Computed values

With SevenNet-l3i5 (machine-learned potential), we obtain for CdCrSi (C2, No. 5) a lowest optical phonon at the zone centre (negative if imaginary) of 43.50 cm⁻¹.
With GGA-PBEsol, we obtain for tetragonal PbTiO₃ (P4mm, No. 99) a lattice constant a of 3.861 Å, a density of 7.928 g/cm³ and a mean distance to the nearest neighbour of 1.991 Å. When it is measured, a = 3.905, c = 4.156 Å (298 K, diffraction) and the density is 7.999 g/cm³ (tetragonal, single crystal).